Simulation summary

With HSE06+BSE, we obtain for PbGe₂F₆ (C2/m, No. 12) a binding energy of the lowest zero-momentum exciton of 0.857 eV, an energy of the first bright exciton of 3.738 eV and a 589 nm refractive index with excitonic contributions included of 2.052.
With HSE06+BSE, we obtain for Mg₈Si₃GeO₁₆ (Pm, No. 6) a binding energy of the lowest zero-momentum exciton of 0.946 eV, an optical reflectance for 589 nm light of 7.422 % and a n(589 nm) of 1.749.
With HSE06+BSE, we obtain for CsO₂Cl (Cmcm, No. 63) (ε_biax = -1.5% in the (100) plane) a binding energy of the lowest zero-momentum exciton of 3.267 eV.
With G0W0+BSE, we obtain for WLiNaO₄ (I4̄, No. 82) (lattice parameters set to NaLiCrO₄ values) a binding energy of the lowest zero-momentum exciton of 3.213 eV, an energy of the first bright exciton of 5.376 eV and a 589 nm refractive index with excitonic contributions included of 1.682.
With HSE06+BSE, we obtain for Rb₃SbF₆ (R3, No. 146) a binding energy of the lowest zero-momentum exciton of 1.894 eV, an energy of the first bright exciton of 3.818 eV and a 589 nm refractive index with excitonic contributions included of 1.650.
With HSE06+BSE, we obtain for SO₃ (P2₁/c, No. 14) (uniaxial strain ∥ [001]: -1%) a binding energy of the lowest zero-momentum exciton of 2.187 eV, an energy of the first bright exciton of 5.851 eV and a 589 nm refractive index with excitonic contributions included of 1.706.
Calculations on NbScSr₂O₆ (Fm3̄m, No. 225) with HSE06+BSE yield a binding energy of the lowest zero-momentum exciton of 0.521 eV and a 589 nm refractive index with excitonic contributions included of 2.274.
With G0W0+BSE, we obtain for Sc₆TeO₁₂ (R3̄, No. 148) (at 8 GPa) a binding energy of the lowest zero-momentum exciton of 0.679 eV, an optical reflectance for 589 nm light of 12.73 % and a n(589 nm) of 2.110.
Calculations on LiNbO3-type TaLiO₃ with G0W0+BSE yield a binding energy of the lowest zero-momentum exciton of 0.528 eV and a 589 nm refractive index with excitonic contributions included of 2.287. Experimentally, it has a refractive index of 2.175 (single crystal, at 589 nm).
With HSE06+BSE, we obtain for Li5HF4 (R-3m) a binding energy of the lowest zero-momentum exciton of 1.824 eV, an energy of the first bright exciton of 5.269 eV and a 589 nm refractive index with excitonic contributions included of 1.607.
Calculations on hexagonal LiO (P6₃/mmc, No. 194) (-4.5% (101̄0) biaxial strain, out-of-plane dimension fixed) with G0W0+BSE yield a binding energy of the lowest zero-momentum exciton of 2.510 eV and a 589 nm refractive index with excitonic contributions included of 1.625.
Calculations on SnZrSi₂O₈ (I4̄, No. 82) (ε_biax = -3% in the (001) plane) with HSE06+BSE yield a binding energy of the lowest zero-momentum exciton of 0.619 eV, an energy of the first bright exciton of 4.513 eV, a photon energy at which the absorption coefficient reaches 10 μm⁻¹ of 4.423 eV, an optical reflectance for 589 nm light of 11.51 % and a n(589 nm) of 2.027.
With G0W0+BSE, we obtain for C₂F₄ (P2₁/c, No. 14) (at 2 GPa) a binding energy of the lowest zero-momentum exciton of 3.886 eV, an energy of the first bright exciton of 6.832 eV and a 589 nm refractive index with excitonic contributions included of 1.476.
With HSE06+BSE, we obtain for MoMgO₄ (C2/c, No. 15) a binding energy of the lowest zero-momentum exciton of 1.264 eV, an energy of the first bright exciton of 3.288 eV and a 589 nm refractive index with excitonic contributions included of 2.179. In the lab, MoMgO4 (C2/m) shows a refractive index of 1.82 (powder, at 589 nm, least principal value, grain immersion in white light).
With HSE06+BSE, we obtain for cadmium dolomite (CdMgC₂O₆) (uniaxial [112̄0] strain of -4.5%, laterally clamped) a binding energy of the lowest zero-momentum exciton of 2.092 eV, an energy of the first bright exciton of 5.778 eV and a 589 nm refractive index with excitonic contributions included of 1.808.
With HSE06+BSE, we obtain for CIN (R3m, No. 160) a binding energy of the lowest zero-momentum exciton of 2.088 eV, an energy of the first bright exciton of 3.756 eV and a 589 nm refractive index with excitonic contributions included of 1.956.
With G0W0+BSE, we obtain for C₉H₇N₅ (P1̄, No. 2) (at 4.5 GPa) a binding energy of the lowest zero-momentum exciton of 1.427 eV, an energy of the first bright exciton of 4.668 eV and a 589 nm refractive index with excitonic contributions included of 1.892.
With HSE06+BSE, we obtain for XeF₂ (I4/mmm, No. 139) (at 4 GPa) a binding energy of the lowest zero-momentum exciton of 2.255 eV and an energy of the first bright exciton of 3.429 eV.
Calculations on Ba₂N₆BrF (Pm, No. 6) with HSE06+BSE yield a binding energy of the lowest zero-momentum exciton of 2.431 eV and a 589 nm refractive index with excitonic contributions included of 1.863.
Calculations on 2H-YCuO2 (P63/mmc) (+1.2% biaxial strain in the (10-10) plane) with G0W0+BSE yield a binding energy of the lowest zero-momentum exciton of 1.088 eV, an energy of the first bright exciton of 3.783 eV and a 589 nm refractive index with excitonic contributions included of 2.248.
Calculations on ZrPbP₂O₈ (C2/m, No. 12) with HSE06+BSE yield a binding energy of the lowest zero-momentum exciton of 1.021 eV, an energy of the first bright exciton of 5.028 eV and a 589 nm refractive index with excitonic contributions included of 1.938.
Calculations on SrGeV₂O₈ (P3̄, No. 147) with HSE06+BSE yield a binding energy of the lowest zero-momentum exciton of 1.867 eV, an energy of the first bright exciton of 3.532 eV and a 589 nm refractive index with excitonic contributions included of 2.003.
Calculations on AgYBa₂O₄ (P4/mmm, No. 123) with HSE06+BSE yield a binding energy of the lowest zero-momentum exciton of 0.713 eV, an energy of the first bright exciton of 2.776 eV and a 589 nm refractive index with excitonic contributions included of 2.225.
Calculations on HCl (Pnma) (at 6 GPa) with HSE06+BSE yield a binding energy of the lowest zero-momentum exciton of 0.872 eV and a 589 nm refractive index with excitonic contributions included of 1.940.